Computed values

Compound & Space group & Case & Theory & Result & experiment \\
\hline
SrZn₂F₆ & C2/m, #12 & - & DFT (r2SCAN) & length of lattice vector a 10.21 Å; b 4.012 Å; c lattice constant 7.397 Å; density 4.174 g/cm3; mean nearest-neighbour distance 2.046 Å; angle between the a and c axes of the conventional cell 119.2 deg & - \\
Sr₄AgAuO₆ & Cmcm, #63 & pressure: 20 GPa & DFT (r2SCAN) & length of lattice vector a 12.51 Å; b 5.152 Å; c lattice constant 10.01 Å; density 7.729 g/cm3; mean nearest-neighbour distance 2.129 Å; ⟨d⟩ from the Sr site to its 7 NNs 2.515 Å & - \\
BaYb₂NiO₅ & Immm, #71 & uniaxially strained by -0.75% along [001] & hybrid DFT (HSE06) & length of lattice vector a 3.739 Å; b 5.665 Å; c lattice constant 11.05 Å; density 8.830 g/cm3; mean nearest-neighbour distance 2.172 Å; minimum distance from Ni to its nearest neighbors 1.869 Å & BaYb2NiO5 (Immm): a = 3.745, b = 5.707, c = 11.04 Å (diffraction, on the paper's own axes) \\
W₃MoO₁₂ & Pmm2, #25 & pressure: 12 GPa & DFT (r2SCAN) & length of lattice vector a 5.235 Å; b 10.47 Å; c lattice constant 3.850 Å; density 6.602 g/cm3; mean nearest-neighbour distance 1.806 Å; minimum distance from W to its nearest neighbors 1.755 Å & - \\
PtNb₂Se₆ & C2/m, #12 & +1.6% isotropic strain within the (010) plane & r2SCAN+D3(BJ) & length of lattice vector a 12.74 Å; b 3.368 Å; c lattice constant 10.59 Å; density 6.981 g/cm3; mean nearest-neighbour distance 2.531 Å; minimum distance from Se to its nearest neighbors 2.458 Å & - \\
WTe₃ & Cmcm, #63 & - & r2SCAN+rVV10 & length of lattice vector a 3.564 Å; b 13.72 Å; c lattice constant 8.422 Å; density 9.138 g/cm3; mean nearest-neighbour distance 2.802 Å; minimum distance from W to its nearest neighbors 2.760 Å & - \\
HfNbTaTiC₄ & P1̄, #2 & -1.6% isotropic strain within the (100) plane & DFT (r2SCAN) & length of lattice vector a 5.520 Å; b 6.232 Å; c lattice constant 6.232 Å; density 10.37 g/cm3; mean nearest-neighbour distance 2.203 Å; minimum distance from Hf to its nearest neighbors 2.252 Å & - \\
Sc₂PbZrO₆ & R3, #146 & - & DFT (r2SCAN) & length of lattice vector a 5.576 Å; c lattice constant 14.65 Å; density 6.117 g/cm3; mean nearest-neighbour distance 2.111 Å & - \\
Cu2CrSe4 & I-42m & -1% uniaxial strain along [001] & r2SCAN+rVV10 & length of lattice vector a 5.393 Å; c lattice constant 10.44 Å; density 5.415 g/cm3; mean nearest-neighbour distance 2.292 Å; minimum distance from Cu to its nearest neighbors 2.363 Å; maximum first-shell bond length around copper 2.363 Å & - \\
Fe₆Ga₂N & P4/mmm, #123 & +0.8% isotropic strain within the (001) plane & DFT-PBEsol & length of lattice vector a 3.733 Å; c lattice constant 6.967 Å; density 8.356 g/cm3; mean nearest-neighbour distance 2.151 Å; minimum distance from Ga to its nearest neighbors 2.537 Å; maximum first-shell bond length around gallium 2.642 Å & - \\
CS₁₄ & R3̄m, #166 & - & HSE06+D3 & length of lattice vector a 11.05 Å; c lattice constant 11.87 Å; density 1.829 g/cm3; mean nearest-neighbour distance 1.939 Å; minimum distance from C to its nearest neighbors 1.542 Å; maximum first-shell bond length around carbon 1.542 Å & a = 10.668, c = 11.551 Å (rhombohedral, single crystal, X-ray diffraction) \\
CoPtSi₂ & P2₁, #4 & - & DFT (r2SCAN) & length of lattice vector a 4.523 Å; b 4.640 Å; c lattice constant 4.774 Å; density 10.29 g/cm3; mean nearest-neighbour distance 2.340 Å; angle between the a and c axes of the conventional cell 91.31 deg & - \\
Hf₂Zr₂C₃O & R3̄m, #166 & pressure: 15 GPa & DFT (r2SCAN) & length of lattice vector a 3.233 Å; c lattice constant 31.49 Å; density 10.34 g/cm3; mean nearest-neighbour distance 2.249 Å; minimum distance from O to its nearest neighbors 2.331 Å; maximum first-shell bond length around oxygen 2.331 Å & - \\
skippenite (Bi2Se2Te) & R-3m & +1.2% uniaxial strain along [0001] & HSE06+D3 & length of lattice vector a 4.210 Å; c lattice constant 30.48 Å; density 7.490 g/cm3; mean nearest-neighbour distance 2.928 Å; minimum distance from Bi to its nearest neighbors 2.854 Å; maximum first-shell bond length around bismuth 3.224 Å & unstrained Bi2Se2Te (tetradymite structure, R-3m): density 7.94 g/cm³ (from X-ray cell); unstrained Bi2Se2Te (tetradymite-type, R-3m): a = 4.183, c = 29.137 Å \\
Y₂SnC & P6₃/mmc, #194 & - & DFT (r2SCAN) & length of lattice vector a 3.638 Å; c lattice constant 15.70 Å; density 5.692 g/cm3; mean nearest-neighbour distance 2.702 Å & - \\
Ga₄Al₂PSb₅ & P3m1, #156 & uniaxially strained by +0.75% along [11̄00] & DFT (r2SCAN) & length of lattice vector a 4.272 Å; c lattice constant 21.05 Å; density 4.879 g/cm3; mean nearest-neighbour distance 2.583 Å; minimum distance from Sb to its nearest neighbors 2.625 Å; maximum first-shell bond length around antimony 2.686 Å & - \\